When Nb2Re3 [C2/m] is calculated with r2SCAN meta-GGA, the cell volume per atom is 15.9 Å3/atom.

We ran rev-vdW-DF2 on Ta2GaC [R3m, No. 160] and found that its cell volume per atom is 14.2 Å3/atom.

We ran r2SCAN+rVV10 on ZrMoS2Te2 [P3m1, No. 156] and found that its cell volume per atom is 24.0 Å3/atom.

When Al2Se3 [Cc, No. 9] is calculated with AM05, the cell volume per atom is 25.2 Å3/atom. Experimentally, it has a volume of 24.63 Å³/atom (diffraction).

We ran r2SCAN meta-GGA on ordered Ti3Ge0.5Si0.5 [P-6m2, No. 187] and found that its cell volume per atom is 15.7 Å3/atom.

When SrMgTe2 [R-3m, No. 166] is calculated with HSE06 hybrid DFT, the cell volume per atom is 31.4 Å3/atom.

We ran HSE06 hybrid DFT on Y2RuSi [P4/mmm] and found that its cell volume per atom is 20.5 Å3/atom.

We ran r2SCAN meta-GGA on full-Heusler CrCo2Al ((001) biaxial strain, ε = -1%) and found that its cell volume per atom is 11.3 Å3/atom.

We ran r2SCAN meta-GGA on NbNi2 [I4/mmm] and found that its cell volume per atom is 13.0 Å3/atom.

We ran vdW-DF-cx on W2O3 [P6_3/mmc, No. 194] and found that its cell volume per atom is 11.4 Å3/atom.

We ran HSE06 hybrid DFT on AsTaO4 [Cm, No. 8] and found that its cell volume per atom is 14.1 Å3/atom.

We ran MACE-MPA-0 (machine-learned potential) on ordered TiTa0.5Nb1.5 [P3m1, No. 156] and found that its cell volume per atom is 17.9 Å3/atom.

We ran PET-MAD-S 1.6+D3(BJ) (machine-learned potential) on Ca2ZnHgAs2 [Cm, No. 8] and found that its cell volume per atom is 23.7 Å3/atom.

When B2AsSb [R3m] is calculated with TM, the cell volume per atom is 15.6 Å3/atom.

We ran r2SCAN meta-GGA on ordered PbS0.2Se0.8 [C2/m, No. 12] and found that its cell volume per atom is 28.9 Å3/atom.

When Hf2ZrS6 [P-31m, No. 162] is calculated with rev-vdW-DF2, the cell volume per atom is 22.1 Å3/atom.

We ran DFT (PBEsol) on Sr2Mg3AsP7 [Cm] and found that its cell volume per atom is 20.9 Å3/atom.

When Y2ScInN4 [Cmmm, No. 65] ((001) biaxial strain, ε = +2.4%) is calculated with r2SCAN meta-GGA, the cell volume per atom is 13.9 Å3/atom.

When LiTaN2 [I-42d, No. 122] is calculated with PET-MAD-S 1.6 (machine-learned potential), the cell volume per atom is 13.1 Å3/atom.

When Co2NiSi3P6 [C2, No. 5] is calculated with HSE06 hybrid DFT, the cell volume per atom is 16.2 Å3/atom.

When Sm2SbO2 [I4/mmm, No. 139] is calculated with HSE06 hybrid DFT, the cell volume per atom is 20.8 Å3/atom.

When PbSiTe3 [P-31m, No. 162] is calculated with DFT-LDA, the cell volume per atom is 30.3 Å3/atom.

When TeSe2 [C2/m, No. 12] ((100) biaxial strain, ε = -1.5%) is calculated with DFT-LDA, the cell volume per atom is 30.7 Å3/atom.

We ran DFT-LDA on SnGe4Si7 [P3m1, No. 156] and found that its cell volume per atom is 21.2 Å3/atom.